Calculated properties

TaNb₂C₃ in Immm, (001) facet, 14.3 Å film by DFT-PBE → workfunction 3.83 eV
V₂WTa₃C₆ in P6̄ by PET-OMAD-S (machine-learned potential) (remark: doubtful: the cell and its end members may not have kept one structure) → E_mix (ref. VTaC₂ and WTaC₂, both P6̄) -7.574 meV per atom
tetragonal zirconia, (100) facet, 9.0 Å film by DFT-HSE06 → theoretical band gap 4.50 eV [lab value: bulk ZrO2 (tetragonal, P42/nmc): band gap 5.8 eV]
MgCdSn₂O₆ in R3 by MACE-MPA-0 (machine-learned potential) → C44 42.42 GPa
GeSnO₄ in Cmmm, (010) facet, 10.0 Å film by HSE06@PBE → theoretical Eg^dir 2.272 eV
A-type yttrium oxide in P3̄m1 by DFT (LDA) → volume 12.8 Å3/atom [lab value: Y2O3 (Ia-3): volume 15.07 Å³/atom (298 K, diffraction)]
IrNiSi2 in Pmm2 by DFT-PBE → average DOS within approximately ±0.4 eV of the Fermi level 0.313 states/eV per atom
In₄PAs₃ in R3m, neutral In-site vacancy (site 4 of 4), 32-atom cell, from the pure elements by AM05 (remark: doubtful: it includes the strain energy of another functional's geometry) → defect formation enthalpy ΔHf 3.29 eV
c-boron nitride, (110) facet, 7.7 Å film by HSE06@PBE → electron affinity (EA) 3.61 eV [lab value: BN (cubic, F-43m): electron affinity -0.3 eV]
dinickel boride in I4/mcm, neutral Ni-site vacancy, 24-atom cell by DFT-PBE → average DOS within approximately ±0.4 eV of the Fermi level 0.629 states/eV per atom
Sn₈Ge₄PbSi₃ in P3m1 by DFT-r2SCAN → mass density 5.434 g cm⁻³, mean nearest-neighbour distance 2.599 Å, cell parameter a 8.650 Å, cell parameter along the c axis 7.223 Å, mean separation ⟨d⟩ between silicon and its 4 closest neighbors 2.555 Å, mean separation ⟨d⟩ between lead and its 4 closest neighbors 2.824 Å
Na2CrO4 in Cmcm, N substituting for O (3-fold site), 4.17% N by DFT-r2SCAN (remark: doubtful) → relative change in mean atomic volume 0.512 %
2H-silicon carbide, neutral C-site vacancy, 36-atom cell, Si-rich by SCAN (remark: doubtful: it includes the strain energy of another functional's geometry) → defect formation enthalpy ΔHf 4.78 eV
CuPt-ordered InGaSb₂ by DFT-PBEsol → formation energy -0.08 eV per atom
O3-type sodium cobalt oxide, neutral Co-site vacancy, 28-atom cell by DFT-PBEsol (remark: doubtful) → theoretical energy of the lowest unoccupied state relative to the highest occupied state 0.260 eV
Na₂Au₂TeSe in Amm2, (010) facet, 4.7 Å film by DFT-PBE → surface formation energy 0.18 J/m²
In₃P₂As in Imm2, (100) facet, 8.3 Å film by revPBE → electron affinity (EA) 3.73 eV
Bi₂Sb₂STe₅ in Cm by PET-MAD-S 1.6 (machine-learned potential) (remark: without LO-TO splitting) → highest phonon wavenumber at q = 0 (without LO–TO splitting) 233 cm^-1
germanium telluride, thin (112̄0)-oriented layer, about 13 Å thick, with Pb for the outermost Ge by rev-vdW-DF2 → E_vac − E_VBM 4.34 eV
Mg₄Al₃InP₄O₂₀ in P1 by DFT-PBEsol → formation energy -2.62 eV per atom
Ga2AsSb in P3m1, (11-20) surface, 10.6 Å film by DFT-r2SCAN → electron affinity (EA) 3.91 eV
Sn₃GeO₈ in Cmmm, Nb-on-Sn substitution (site 1 of 2), 1 in 6 by DFT-PBEsol (remark: doubtful: the moment doesn't fit the electron count, so bands are partly filled on this k-mesh) → cell spin magnetic moment 0.645 Bohr magnetons, largest atomic spin magnetic moment 0.391 Bohr magnetons
tellurium-I, (101̄1) facet, 16.0 Å film by DFT-PBEsol → mean nearest-neighbour distance 2.904 Å, vertical distance between the film's topmost and bottommost nuclei 12.36 Å, shortest interatomic distance 2.852 Å
Sc₂AlN₃ in P2/m, neutral Sc-site vacancy (site 3 of 3), 24-atom cell by DFT-PBEsol (remark: doubtful) → cell spin magnetic moment 0.410 Bohr magnetons, largest atomic spin magnetic moment 0.198 Bohr magnetons